Simulation summary

KRb₂Cl₃ (P-3m1) by DD-RSH-CAM → calculated band gap 8.71 eV
8H-SiC (P6<sub>3</sub>mc), uniaxial [0001] strain of +1.5% by PBEsol (remark: without LO-TO splitting) → highest zone-center phonon 917 cm-1 [observed: unstrained SiC (3C (zinc blende), F-43m): highest zone-centre phonon = 797.5 cm⁻¹ (292 K, FTIR reflectance)]
Nb<sub>2</sub>SrBa<sub>3</sub>O<sub>9</sub> (P-3m1), biaxially strained by -2.4% in the (0001) plane by PBEsol → lowest optical phonon at the zone centre (negative if imaginary) -92.84 cm⁻¹, mean electronic relative permittivity 4.577, long-wavelength refractive index (mean over directions) 2.139, birefringence (extraordinary less ordinary index) -0.108
PdAu (I4<sub>1</sub>/amd) by LDA (VWN) → density of states within about 0.2 eV of the Fermi level 0.849 states/eV per atom
GaPSSe<sub>3</sub> (P1), biaxially strained by +1.5% in the (001) plane by HSE06 → calculated band gap 2.63 eV
Al<sub>2</sub>InN<sub>3</sub> (P-3m1), uniaxial [11-20] strain of +1.6% by LDA → calculated band gap 2.17 eV
AuO<sub>2</sub>F<sub>6</sub> (P-1) by rVV10 (remark: without LO-TO splitting) → highest zone-center phonon 1653 cm-1
ordered Nb<sub>2.5</sub>Ta<sub>0.5</sub>Ir (P-4m2) by PBEsol → lowest optical phonon at the zone centre (negative if imaginary) 103.5 cm⁻¹, resistivity from phonons at 300 K (in the basal plane) 38.88 μΩ cm, resistivity from phonons at 300 K (along c) 39.65 μΩ cm, electron-phonon coupling constant λ 0.595, electrons' mean free path at 300 K 3.981 nm